- LiHgPb2 (P4mm): r²SCAN net moment 0.0 μB per atom
- Bi3 Pd5 Sc2 (C2/m): r²SCAN+rVV10 energy of formation -0.6 eV per atom
- Cu2 O5 V1 (Pnnm): HSE computed band gap 2.0 eV
- Ir2O3 (P-1): r²SCAN net moment 0.0 μB per atom
- Hf1 Mo3 O6 (P1̄): r²SCAN net moment 0.0 μB per atom
- Mn1 O5 Rh1 Se1 (P1̄): r²SCAN+U+rVV10 density 5.00 g/cm³, energy above competing phases 134 meV/atom
- Al3 Nb15 Sn2 (P4₂/m): r²SCAN net moment 0.0 μB per atom
- Co5Ge2 (C2/m): r²SCAN energy of formation 0.1 eV per atom
- rock-salt scandium monoantimonide: r²SCAN energy of formation -1.1 eV per atom [experimental value: formation enthalpy -224 kJ/mol (298 K, direct synthesis calorimetry)]
- Cr5 Ge1 (P4/nmm): r²SCAN net moment 0.3 μB per atom
- Fe2 K2 O9 Si2 (P1̄): HSE computed band gap 4.0 eV
- Mo2 Te3 (P2₁/m): r²SCAN+rVV10 volume 23 Å³ per atom
- Cu3 S5 Ti2 Tl1 (Cmcm), (001) surface plane: r²SCAN surface energy 0.4 J/m²
- B20 cobalt monogermanide, double counting: fixed, bands: r2scan, kelvin: 600: r²SCAN+DMFT at 600 K with a fixed double counting, paramagnetic paramagnet's gap by DMFT 0.0 eV, mass enhancement by DMFT 1.39, electronic heat capacity coefficient γ by DMFT, per formula unit 1.7 mJ/(mol K²), paramagnet's largest lasting local moment along one axis by DMFT 0.12 μB, largest instantaneous local moment along one axis by DMFT 1.36 μB [experimental value: CoGe (P213): band gap 0 eV (metallic, no gap)]
- Nb4VTe4 (Cm): r²SCAN energy of formation -0.5 eV per atom
- Ag1 Bi1 Se1 Te1 (R3m): r²SCAN+rVV10 volume 27 Å³ per atom
- Se2 Sn1 Sr1 (P4/mmm): r²SCAN+rVV10 volume 29 Å³ per atom
- Co1 Cu1 F3 (Pmn2₁): r²SCAN+U volume 12 Å³ per atom
- Fe3 Ni1 Y6 (Amm2), double counting: fixed, bands: r2scan, kelvin: 600: r²SCAN+DMFT at 600 K with a fixed double counting magnetic ions' share of the states at the poorer edge of the gap by DMFT, taken as 0 if there is no gap or a wide band sets it 0.00 %
- lithium iron arsenide (LiFeAs) (P4/nmm), double counting: fixed, bands: r2scan, kelvin: 600: r²SCAN+DMFT at 600 K with a fixed double counting magnetic ions' share of the states at the poorer edge of the gap by DMFT, taken as 0 if there is no gap or a wide band sets it 0.00 %
- Cu4 I2 O1 (I4̄2m): r²SCAN+rVV10 volume 22 Å³ per atom
- Ge1 O5 W1 (P2₁/c): the learned potential PET-MAD, at its own relaxed structure and not DFT's volume in a learned potential, at its own relaxed structure 10.50 Å³ per atom, formation energy in a learned potential, at its own relaxed structures -2.033 eV per atom, energy above rivals in a learned potential, at its own relaxed structures 67 meV per atom
- Mn3Fe9O16 (Cm): r²SCAN+U shear modulus 64 GPa, Young's modulus 171 GPa
- Al1 Bi1 Mn1 Sc2 (P4/nmm): r²SCAN+rVV10 largest atomic moment 3.67 μB, magnetisation 0.00 T, size of the spin polarisation at Fermi level 0.00 %, lead of parallel spins over the best other order -140 meV per magnetic atom
- Ba3 Bi4 Sn3 (P2/m): r²SCAN density 6.91 g/cm³, energy above competing phases 19 meV/atom, cohesive energy 3.18 eV/atom, states at Fermi level 0.30 per eV per atom
- O6 Os2 Ru1 (Pbcn): r²SCAN computed band gap 0.0 eV
- Fe9 Ga7 (Cmmm): r²SCAN density 8.03 g/cm³, energy above competing phases 47 meV/atom, cohesive energy 3.94 eV/atom, states at Fermi level 0.38 per eV per atom
- Ni1 Sc2 Se5 (Cm): r²SCAN+rVV10 (remark: the magnetic order is undecided) net moment 0.0 μB per atom
- Ba3 Bi4 Rh1 Sc1 (Cm): r²SCAN volume 35 Å³ per atom
- 1T-chromium diselenide: r²SCAN+rVV10 volume 20 Å³ per atom
- palladium(II) disulfate (PdS₂O₇) (P6₃/m): vdW-DF-cx energy of formation -1.0 eV per atom
- Ge1 Li1 (R3̄m), (202̄5) surface plane: r²SCAN work function 3.3 eV